First-principles data

the In3Ru (001) surface (P42/mnm, No. 136) (slab thickness = 7.2 Å) was studied in r²SCAN, where its work function equals 4.30 eV.

A slab cut parallel to the (0001) plane of Ag3Au (with a thickness of about 7 Å) was studied in GGA-PBEsol, where its work function equals 4.77 eV.

Within GGA-PBE, the Zn2FeNb (110) surface (P4/mmm, No. 123) (slab thickness = 3.9 Å) is found to have a work function of 4.14 eV.

A 2D slab of carbon (Fmmm, No. 69) (3 layers thick) was studied in GGA-PBE, where its work function equals 4.25 eV. In the lab, C (graphene monolayer, P63/mmc) shows a work function of 4.4 eV (monolayer, UPS).

The (110) surface of B2 MgSc (Pm-3m) (7.6 Å film) was studied in RPBE, where its work function equals 3.75 eV.

Within PBE+SOC, a slab cut parallel to the (001) plane of CoIrSi2 (with a thickness of about 9 Å) is found to have a work function of 4.68 eV.

Within PBE+D3(BJ), a sheet of CuSnO2 (P4mm) (3 layers) (remark: doubtful: the k-mesh, or the interpolation on it, may be too coarse) is found to have a work function of 5.18 eV.

Within GGA-PBE, the Pd3Ti2 (001) surface (Cmcm, No. 63) (slab thickness = 9.1 Å) is found to have a work function of 4.02 eV.